Simulation summary

| Formula | Space group | Case | Method | Remark | Static relative permittivity | observed |
|---|---|---|---|---|---|---|
| In2Si2O7 | P21/c | - | r²SCAN | - | 8.8 | - |
| wurtzite boron phosphide | - | -1.2% uniaxial strain along [0001] | SOGGA11 | - | 9.6 | unstrained BP (F-43m): static permittivity 11 |
| rhombohedral Cs3PS3 | R3m | -0.75% uniaxial strain along [1-100] | GGA-PBEsol | - | 9.4 | - |
| monoclinic Cs2BaSn2Te4 | C2/m | - | GGA-PBEsol | doubtful | 15.3 | - |
| Cs2SeI4 | I4/mmm | - | r2SCAN+D4 | - | 6.8 | - |
| rhombohedral cesium iodate (CsIO3) | R3m | - | r2SCAN+D4 | - | 6.3 | - |
| monoclinic ordered Rb0.5K0.5O | C2/c | - | GGA-PBEsol | - | 6.7 | - |
| tetragonal ordered Mg0.5Cd0.25Zn0.25Se | P-4m2 | +1% biaxial strain in the (110) plane | r²SCAN | - | 8.2 | - |